Computed values

* SrCd₂O₃ in Immm, orthorhombic: r²SCAN bulk modulus 107 GPa
* NiSi₃P₄ in I4̄2m, tetragonal: r²SCAN bulk modulus 116 GPa
* Ga₃BO₆ in Pnma, orthorhombic: r²SCAN bulk modulus 213 GPa
* Ca₃SnTe₄ in R3̄m, rhombohedral: r²SCAN bulk modulus 41 GPa
* NaCl-type protactinium nitride: r²SCAN+rVV10 bulk modulus 240 GPa
* Ba₃SnBr₂ in Immm, orthorhombic: r²SCAN+rVV10 bulk modulus 22 GPa
* NaInSe₂ in R3̄m, rhombohedral: r²SCAN+rVV10 bulk modulus 46 GPa
* LiHf3Se6 in P-31m: r²SCAN+rVV10 bulk modulus 41 GPa
* Mg4MnSe5 in I-4: r²SCAN+rVV10 bulk modulus 52 GPa
* In4SnS8 in R3m: r²SCAN+rVV10 bulk modulus 59 GPa
* SrAl₉ZrO₁₅(BO₃) in P6₃/m, hexagonal: r²SCAN bulk modulus 216 GPa
* InGaO2 in Ima2: r²SCAN bulk modulus 65 GPa
* Na₂ZnPtO₄ in P2/c, monoclinic: r²SCAN bulk modulus 120 GPa
* HfZr₅Zn₄ in P4mm, tetragonal: r²SCAN bulk modulus 110 GPa
* BaFeF4 in Cmc21: r²SCAN+U bulk modulus 59 GPa
* Na₁₀CaSn₁₂ in I4̄3m, cubic: r²SCAN+rVV10 bulk modulus 25 GPa
* Zr4Co2In5 in P2/m: r²SCAN bulk modulus 100 GPa
* titanium(III) metaphosphate (TiP₃O₉) in Cc, monoclinic: r²SCAN bulk modulus 51 GPa
* magnesium cobaltite (MgCo₂O₄) in Fd3̄m, cubic: r²SCAN bulk modulus 215 GPa
* CaV2O6 in C2/m: r²SCAN+rVV10 bulk modulus 37 GPa; vs experiment: bulk modulus 49.1 GPa (powder, high-pressure synchrotron X-ray diffraction)
* Nd₄OS₄Cl₂ in Cmc2₁, orthorhombic: r²SCAN+rVV10 bulk modulus 77 GPa
* lithium tetrachlorogallate (LiGaCl₄) in P2₁/c, monoclinic: r²SCAN bulk modulus 10 GPa
* KLiTiF₆ in P312, trigonal: r²SCAN bulk modulus 31 GPa
* perovskite CaCrO₃: r²SCAN+U bulk modulus 194 GPa; vs experiment: bulk modulus 189 GPa (perovskite, 298 K, high-pressure x-ray diffraction)
* neodymium zirconate (Nd₂Zr₂O₇) in Fd3̄m, cubic: r²SCAN bulk modulus 176 GPa; vs experiment: bulk modulus 145 GPa (powder, high-pressure X-ray diffraction)
* ScPtCu₂ in I4/mmm, tetragonal: r²SCAN bulk modulus 152 GPa
* Sr₂PtZn₃ in Fmmm, orthorhombic: r²SCAN bulk modulus 48 GPa
* BaWN₃ in C2/m, monoclinic: r²SCAN bulk modulus 114 GPa
* B1 lanthanum monoselenide: PBEsol bulk modulus 78 GPa; vs experiment: bulk modulus 74 GPa
* CrAsS₃ in P1̄, triclinic: r²SCAN+rVV10 bulk modulus 39 GPa
* HgZn3Te4 in I-42m: r²SCAN+rVV10 bulk modulus 50 GPa
* Sc5HfN5 in C2/m: r²SCAN bulk modulus 193 GPa